First-principles data

Compound, Symmetry, Case, Functional, Remark, top zone-centre optical mode [cm-1], experiment
LiZnN (lithium zinc nitride), F-43m, "+1.6% (110) biaxial strain, out-of-plane dimension fixed", CHGNet 0.3.0 (machine-learned potential), without LO-TO splitting, 336, -
SnGe, F-43m, at 3 GPa, DFT (PBEsol), without LO-TO splitting, 243, -
F6GeKNa, F-43m, -, SCAN, without LO-TO splitting, 636, -
wolframite InTaO4, P2/c, -, DFT (PBEsol), without LO-TO splitting, 804, "highest zone-centre phonon 829 cm⁻¹ (powder, Raman scattering)"